DFT results

In experiments on ULi2O4 (Pnma), the formation enthalpy is -1968.2 kJ/mol (298.15 K).
Q: What does HSE06 give for ULi2O4 (No. 65)?
A: The E_f is -2.77 eV per atom.

Q: What does rev-vdW-DF2 give for SnS2 (R-3m) (at 3 GPa)?
A: The volume is 21.3 Å³/atom.

When AlFe (Pm-3m) is measured, the band gap is 0 eV (metallic, no gap).
Task: estimate the v2-sregTM result for AlFe (No. 62).
Answer: calculated Eg 0.00 eV

Task: estimate the r2SCAN result for HfFeCo4 (F-43m).
Answer: total magnetic moment per atom 1.46 μB/atom

Q: What does MACE-MPA-0 (machine-learned potential) give for NiCoRh4Zr2 (No. 65)?
A: The B0 is 188 GPa.

Q: What does PBEsol give for In2ZnAg (No. 166) (+2.4% biaxial strain in the (0001) plane, other dimensions held) (remark: doubtful)?
A: The mean carrier speed at the Fermi energy is 9.437 10⁵ m/s.

Task: estimate the MS-B86bl result for Al3PtTi2 (No. 194) (+3% biaxial strain in the (0001) plane, other dimensions held) (remark: doubtful).
Answer: ΔE vs. the undeformed cell 22.88 meV/atom and mean in-plane normal stress in the tension-positive convention 7.629 GPa

Q: What does PET-MAD-S 1.6 (machine-learned potential) give for ordered Ir2Si0.5Ge0.5 (No. 31)?
A: The volume is 13.8 Å³/atom.

Task: estimate the TM result for In5ReLa (No. 123).
Answer: calculated Eg 0.00 eV

Q: What does LDA give for In2Te3 (No. 44) (remark: doubtful: it includes the strain energy of another functional's geometry)?
A: The relative energy vs. the F-43m polymorph is -32.75 meV/atom.

Measurements on ZrGe (Pnma) at ambient pressure find a band gap of 0 eV (metallic, no gap).
Q: What does OFR2 give for FeB-type ZrGe (at 8 GPa)?
A: The calculated Eg is 0.00 eV.

Q: What does HSE06 give for UCsO3Br (No. 11) (+2% uniaxial strain along [010])?
A: The calculated Eg is 3.54 eV.